How well do first-principles methods describe Rb2CuCl4 (Cmce)?

Volume: calculated: PBE+D3 28.09 Å³/atom; r2SCAN0 28.62 Å³/atom; B3LYP 31.61 Å³/atom; r2SCAN+D4 28.08 Å³/atom; revPBE+D3 28.71 Å³/atom; hybrid DFT (HSE06) 29.92 Å³/atom; DFT (PBEsol) 27.2 Å³/atom; DFT (PBE) 30.23 Å³/atom; DFT-LDA 24.67 Å³/atom; MS2 28.63 Å³/atom; DFT (r2SCAN) 28.58 Å³/atom; PBE0 29.83 Å³/atom; rev-vdW-DF2 27.79 Å³/atom; vdW-DF-cx 27.63 Å³/atom | expt.: 28.70 Å³/atom (diffraction)